First-principles data

hexagonal As1 B4 N3 [P6̄m2, hexagonal]
functional: rev-vdW-DF2
ρ_calc: 2.923 g/cm3
mean NN distance: 1.625 Å
cell length a: 2.814 Å
unit-cell edge length c: 13.27 Å
mean bond length between the As site and its 3 nearest neighbours: 1.625 Å

monoclinic Nb1 S5 Ta1 [Cm, monoclinic]
functional: PBE
ρ_calc: 3.560 g/cm3
mean NN distance: 2.282 Å
cell length a: 9.753 Å
unit-cell parameter b: 8.231 Å
unit-cell edge length c: 6.533 Å
interaxial angle β in the conventional cell: 129.4 deg

NaCl-type lanthanum bismuthide
functional: PBEsol
ρ_calc: 8.212 g/cm3
mean NN distance: 3.276 Å
cell length a: 6.553 Å
mean bond length between the Bi site and its 6 nearest neighbours: 3.276 Å
experimental value: a = 6.57 Å (NaCl type (B1))

monoclinic Bi1 O2 Rb1 [C2/c, monoclinic]
functional: PBE
ρ_calc: 5.914 g/cm3
mean NN distance: 2.297 Å
cell length a: 8.208 Å
unit-cell parameter b: 8.871 Å
unit-cell edge length c: 6.094 Å
interaxial angle β in the conventional cell: 124.3 deg
experimental value: a = 8.062, b = 8.389, c = 5.981 Å (single crystal, single-crystal diffraction, on the paper's own axes)

NaSbSe2 [R-3m]
functional: PBEsol
ρ_calc: 4.960 g/cm3
mean NN distance: 2.906 Å
cell length a: 4.088 Å
unit-cell edge length c: 21.01 Å
mean bond length between the Sb site and its 6 nearest neighbours: 2.871 Å
experimental value: NaSbSe2 (β, NaCl type, high-temperature modification, Fm-3m): density = 4.68 g/cm³ (directly measured, not X-ray density)

cubic Ba₂AlTaO₆ (barium aluminum tantalate) [Fm3̄m, cubic], started as R-3
functional: PBEsol
ρ_calc: 7.682 g/cm3
mean NN distance: 2.138 Å
cell length a: 7.938 Å
shortest interatomic distance involving Al: 1.966 Å

trigonal Ba3 I8 Sn1 [P3m1, trigonal]
functional: rev-vdW-DF2
ρ_calc: 4.447 g/cm3
mean NN distance: 3.386 Å
cell length a: 4.946 Å
unit-cell edge length c: 27.26 Å
mean bond length between the Ba site and its 6 nearest neighbours: 3.422 Å

tetragonal Al1 Ge2 O6 Ta1 [P4/mmm, tetragonal]
functional: PBE
ρ_calc: 6.332 g/cm3
mean NN distance: 2.033 Å
cell length a: 3.899 Å
unit-cell edge length c: 7.749 Å
mean bond length between the Ge site and its 17 nearest neighbours: 2.877 Å

tetragonal Si3 Sr1 Zn1 [I4mm, tetragonal]
functional: PBE
ρ_calc: 4.012 g/cm3
mean NN distance: 2.668 Å
cell length a: 4.495 Å
unit-cell edge length c: 9.720 Å
mean bond length between the Zn site and its 5 nearest neighbours: 2.552 Å

hexagonal Bi1 C2 Ta1 [P6₃mc, hexagonal]
functional: PBE+D3(BJ)
ρ_calc: 9.429 g/cm3
mean NN distance: 2.126 Å
cell length a: 3.447 Å
mean bond length between the Bi site and its 3 nearest neighbours: 2.307 Å

orthorhombic AlSb (aluminum antimonide) [Cmcm, orthorhombic]
functional: PBEsol
ρ_calc: 5.395 g/cm3
mean NN distance: 2.794 Å
cell length a: 5.593 Å
unit-cell parameter b: 6.279 Å
unit-cell edge length c: 5.214 Å
shortest interatomic distance involving Al: 2.794 Å
experimental value: AlSb (cubic, F-43m): density = 4.26 g/cm³ (298 K)

Ta3PtSi4 [Pm]
functional: PBEsol
ρ_calc: 11.71 g/cm3
mean NN distance: 2.471 Å
cell length a: 5.043 Å
unit-cell parameter b: 3.877 Å
unit-cell edge length c: 6.242 Å
interaxial angle β in the conventional cell: 98.83 deg